First-principles data

Calculations on monoclinic O₄PdSe (space group No. 15) (+1.2% uniaxial strain along [100]) with HSE06 hybrid DFT yield a computed smallest direct gap of 3.514 eV. With r2SCAN meta-GGA, we obtain for orthorhombic Cs₂P₂Si (space group No. 72) a computed smallest direct gap of 1.962 eV. With HSE06 hybrid DFT, we obtain for trigonal sodium aluminum telluride NaAlTe₂ (space group No. 164) a computed smallest direct gap of 1.851 eV. With DFT (PBEsol), we obtain for trigonal indium aluminum nitride InAl₂N₃ (space group No. 156) (+0.75% biaxial strain in the (10-10) plane) a computed smallest direct gap of 0.901 eV. Calculations on orthorhombic MgSeTe₄Zn₄ (space group No. 44) (+1.2% uniaxial strain along [001]) with HSE06 hybrid DFT yield a computed smallest direct gap of 2.214 eV. With DD-RSH-CAM, we obtain for Al3BP3As (space group Pmm2) (+1.5% biaxial strain in the (001) plane, other dimensions held) a computed smallest direct gap of 1.637 eV. Calculations on tetragonal Al₂AsGaP₂ (space group No. 119) with HSE06 hybrid DFT yield a computed smallest direct gap of 2.505 eV. Calculations on BaSiN2 (space group I-42d) (+2.4% biaxial strain in the (110) plane, other dimensions held) with SOGGA11 yield a computed smallest direct gap of 2.786 eV. Measurements on unstrained BaSiN2 (Cmce) find a band gap of 4.1 eV (powder, diffuse reflectance).